First-principles data

InAuBa2O4 (#123); MACE-MPA-0 (machine-learned potential); lowest optical phonon at the zone centre (negative if imaginary): 47.79 cm⁻¹
SnGe13 (#119); PBEsol; formation energy: 0.02 eV/atom
GaBaSb (#156); MS2; formation energy: -0.72 eV/atom
Al5In (#47); PET-OMat-S (machine-learned potential) (remark: doubtful: it relaxed to a cell whose proportions differ from the given one's by over 8%); formation energy: 0.08 eV/atom
HgZnMgO3 (#10), uniaxial strain ∥ [001]: +2%; HSE06; theoretical band gap: 2.29 eV
L12 FeNi3, under biaxial strain of +2.4% in the (001) plane; PBEsol+DMFT; largest lasting moment of a d shell in the paramagnet: 2.584 μB; largest instantaneous moment of a d shell: 2.785 μB
2H-carborundum (#186); PBEsol; volume: 10.4 Å³/atom; vs experimental value: volume = 10.34 Å³/atom (diffraction)
BiLiSr (#187); RPA@r2SCAN; formation energy: -0.89 eV/atom
GaTi2 (#194); PET-OMAD-S (machine-learned potential); bulk modulus: 124 GPa
MgPb2SSe2 (P-3m1); PBEsol; volume: 24.8 Å³/atom
magnesium aluminium oxide spinel (#227), uniaxial strain ∥ [110]: +0.8%; PBEsol (remark: without LO-TO splitting); highest zone-center phonon frequency: 743 cm-1; vs experimental value: unstrained MgAl2O4 (cubic spinel, Fd-3m): highest zone-centre phonon = 768 cm⁻¹ (single crystal, confocal Raman)
NaGeN (#186); PBEsol; volume: 14.1 Å³/atom
Ca3Al4Ga2 (P-62m); HSE06 (remark: doubtful); density of states within about 0.2 eV of the Fermi level: 0.275 states/eV per atom
NiLuSiN (#129); PBEsol; bulk modulus: 170 GPa
WMgSe4 (#15); SCAN+rVV10; formation energy: -0.48 eV/atom
NaAgMgSiTe4 (I-4); PBEsol; lowest optical phonon at the zone centre (negative if imaginary): 17.98 cm⁻¹; mean electronic relative permittivity: 7.313; long-wavelength refractive index (mean over directions): 2.704